Calculated properties

Crystal; Space group; Case; Method; Remark; Result; observed
antiperovskite Gd3AlC; -; (001) biaxial strain, ε∥ = -3.6%, ε⊥ = 0; DFT (LDA); -; "density of states within about 0.2 eV of the Fermi level 0.534 states/eV per atom; spin polarisation near the Fermi level -19.08 %; largest spin moment on one atom 6.935 μB"; -
Al3 Co4 Mo1; P4/mmm; -; DFT (r2SCAN); -; "density of states within about 0.2 eV of the Fermi level 0.342 states/eV per atom; spin polarisation near the Fermi level 76.10 %; largest spin moment on one atom 0.915 μB"; -
Hf1 Mg1 Pt1 Zn1; F-43m; -; LDA (VWN); -; "density of states within about 0.2 eV of the Fermi level 0.467 states/eV per atom; mean Fermi velocity 4.335 10⁵ m/s"; -
Os2 Se5; C2/m; -; DFT-PBEsol; doubtful; density of states within about 0.2 eV of the Fermi level 0.420 states/eV per atom; -
Mo1 Nb1; Amm2; -; DFT (LDA); -; density of states within about 0.2 eV of the Fermi level 0.648 states/eV per atom; -
Al4 Sr1 Y1; F-43m; (110) biaxial strain, ε∥ = +1%, ε⊥ = 0; DFT-PBEsol; -; "density of states within about 0.2 eV of the Fermi level 0.579 states/eV per atom; energy relative to the unstrained cell 2.157 meV/atom; mean in-plane stress, positive in tension 1.563 GPa"; -
AlB2-type ZrB2; P6/mmm; -; vdW-DF-cx; -; density of states within about 0.2 eV of the Fermi level 0.103 states/eV per atom; -
N1 V2 Zr1; Cmmm; -; DFT (LDA); -; "density of states within about 0.2 eV of the Fermi level 1.097 states/eV per atom; mean Fermi velocity 1.997 10⁵ m/s"; -
Al1 Hf1 Se1; P4/nmm; at the lattice parameters of HfGaSe; vdW-DF3-opt2; -; density of states within about 0.2 eV of the Fermi level 0.454 states/eV per atom; -
Au1 Fe1 Ni1; I4mm; -; SCAN+rVV10; -; "density of states within about 0.2 eV of the Fermi level 0.731 states/eV per atom; mean Fermi velocity 3.791 10⁵ m/s; spin polarisation near the Fermi level -67.72 %; largest spin moment on one atom 3.091 μB"; -
bcc Mo; -; +1.6% equibiaxial strain in (110); DFT (r2SCAN); -; "density of states within about 0.2 eV of the Fermi level 0.576 states/eV per atom; mean Fermi velocity 8.100 10⁵ m/s; Drude plasma energy (mean over directions) 8.493 eV; resistivity times mean free path, ρλ (mean over directions) 6.351 10⁻¹⁶ Ω m²; energy relative to the unstrained cell 10.84 meV/atom; mean in-plane stress, positive in tension 6.822 GPa"; "Mo (Im-3m): product of resistivity and mean free path 6.2 10⁻¹⁶ Ω m² (film, 295 K, by Fuchs' model, Fuchs-Sondheimer fit of resistivity against thickness); unstrained Mo (Im-3m): plasma energy 5.78 eV (from infrared Drude fit, optical)"
Sc2HfN3; Immm; -; hybrid DFT (HSE06); -; "density of states within about 0.2 eV of the Fermi level 0.153 states/eV per atom; shear modulus (Hill average) 188.8 GPa; Young's modulus (Hill average) 448.6 GPa; Poisson's ratio (Hill average) 0.188; longitudinal speed of sound in a polycrystal 8.053 km/s; transverse speed of sound in a polycrystal 4.992 km/s"; -
Si3C; P-4m2; +1.6% biaxial strain in the (001) plane, other dimensions held; M06-SX; -; density of states within about 0.2 eV of the Fermi level 0.032 states/eV per atom; -
Sc2CSb; P63/mmc; on the lattice of Ti2CSb; rev-vdW-DF2; -; density of states within about 0.2 eV of the Fermi level 0.244 states/eV per atom; -
La4Se3S; Pm-3m; on the lattice of Y4Se3S; PBEsol+SOC; doubtful: the k-mesh, or the interpolation on it, may be too coarse; density of states within about 0.2 eV of the Fermi level 0.438 states/eV per atom; -
ordered Hf0.5Ti0.5Te3; Pm; -; rVV10; -; "density of states within about 0.2 eV of the Fermi level 0.339 states/eV per atom; shear modulus (Hill average) 15.37 GPa; Young's modulus (Hill average) 40.21 GPa; Poisson's ratio (Hill average) 0.308"; -
MoAu; Pmmn; on the lattice of TaAu; vdW-DF-cx; -; density of states within about 0.2 eV of the Fermi level 0.827 states/eV per atom; -
Pt2 Rh1; P-3m1; -; r²SCAN+SOC; -; "density of states within about 0.2 eV of the Fermi level 1.689 states/eV per atom; mean Fermi velocity 3.494 10⁵ m/s"; -
As1 C1 Ti1 W1; P-6m2; -; SCAN; -; density of states within about 0.2 eV of the Fermi level 0.367 states/eV per atom; -
Ru1 Sc1 Zn2; I4/mmm; -; hybrid DFT (HSE06); -; "density of states within about 0.2 eV of the Fermi level 0.275 states/eV per atom; mean Fermi velocity 7.669 10⁵ m/s"; -
Mo2 Ta1 Ti1; F-43m; -; DFT-PBEsol; -; "density of states within about 0.2 eV of the Fermi level 1.072 states/eV per atom; mean Fermi velocity 5.333 10⁵ m/s; shear modulus (Hill average) 68.76 GPa; Young's modulus (Hill average) 186.5 GPa; elastic constant C11 334.0 GPa; elastic constant C12 157.9 GPa"; -
HfSnTe4; C2/m; -; rev-vdW-DF2; doubtful; density of states within about 0.2 eV of the Fermi level 0.518 states/eV per atom; -
Co1 La1 Zn1; P-6m2; -; LAK; doubtful: a missing or small moment may come from starting with too little spin, or none; "density of states within about 0.2 eV of the Fermi level 0.901 states/eV per atom; mean Fermi velocity 2.772 10⁵ m/s"; -
Mg2CuIn; Cmmm; -; r²SCAN+rVV10; -; "density of states within about 0.2 eV of the Fermi level 0.270 states/eV per atom; mean Fermi velocity 10.54 10⁵ m/s"; -
As2 C1 N1 Ti4; P-3m1; -; HSEsol; -; density of states within about 0.2 eV of the Fermi level 0.372 states/eV per atom; -
Ag1 Nb3 Ru4; I4/mmm; -; r²SCAN+SOC; -; density of states within about 0.2 eV of the Fermi level 0.353 states/eV per atom; -
Ag1 Rh1 Se2; R-3m; -; rSCAN; -; "density of states within about 0.2 eV of the Fermi level 0.172 states/eV per atom; mean Fermi velocity 2.225 10⁵ m/s"; -
Al2 As3 B3 Sb2; Imm2; under 8 GPa pressure; DFT-PBEsol; -; density of states within about 0.2 eV of the Fermi level 0.234 states/eV per atom; -
S3 Sb1 Y4; I4/mmm; -; AM05; doubtful: the average over energy may be far from the value at the Fermi level itself, and can even change the other way; density of states within about 0.2 eV of the Fermi level 0.430 states/eV per atom; -
Fe9 Ge1; C2/m; under 20 GPa pressure; DFT (r2SCAN); -; "density of states within about 0.2 eV of the Fermi level 0.393 states/eV per atom; spin polarisation near the Fermi level -0.98 %; largest spin moment on one atom 2.607 μB"; -
Ca3 Ga1 O1; Pm-3m; +1.6% equibiaxial strain in (001); WC; -; density of states within about 0.2 eV of the Fermi level 0.707 states/eV per atom; -
In1 Sn1 Y2; Amm2; -; MS1; -; "density of states within about 0.2 eV of the Fermi level 0.680 states/eV per atom; mean Fermi velocity 3.879 10⁵ m/s"; -